Simulation summary

According to DFT-r2SCAN, Fe7SnN2 (space group P4/mmm) has an average volume per atom of 11.5 A^3/atom.
At the DFT-r2SCAN level, NaGaH3 (space group P21/c) shows an average volume per atom of 14.2 A^3/atom.
At the r²SCAN+U level, Cu3SiO4 (space group Cmme) shows an average volume per atom of 12.6 A^3/atom.
According to DFT-r2SCAN, cubic CsClO₄ has an average volume per atom of 20.5 A^3/atom. As measured, it has a volume of 21.01 Å³/atom (diffraction).
At the vdW-DF3-opt2 level, InBiS (space group C2/m, No. 12) shows an average volume per atom of 29.4 A^3/atom.
At the DFT-r2SCAN level, Ca₃N₂ (space group Ia-3, No. 206) shows an average volume per atom of 18.5 A^3/atom.
According to DFT-r2SCAN, Al₃YGe₃ (space group P6₃/mmc, No. 194) has an average volume per atom of 21.8 A^3/atom.
At the DFT-r2SCAN level, Ru₂YSi₂ (space group I4/mmm, No. 139) (no spin) shows an average volume per atom of 16.6 A^3/atom.
According to DFT-r2SCAN, Y₃SiS₂ (space group Immm, No. 71) has an average volume per atom of 22.6 A^3/atom.
According to DFT-r2SCAN, wurtzite ZnTe (space group P63mc) has an average volume per atom of 28.6 A^3/atom. As measured, it has a volume of 27.59 Å³/atom (diffraction).
According to DFT-r2SCAN, Rh₃Mg₃Ge (space group R-3m, No. 166) has an average volume per atom of 16.0 A^3/atom.
According to DFT-r2SCAN, Mn₄Li₂N₃ (space group P2₁/c, No. 14) has an average volume per atom of 10.8 A^3/atom.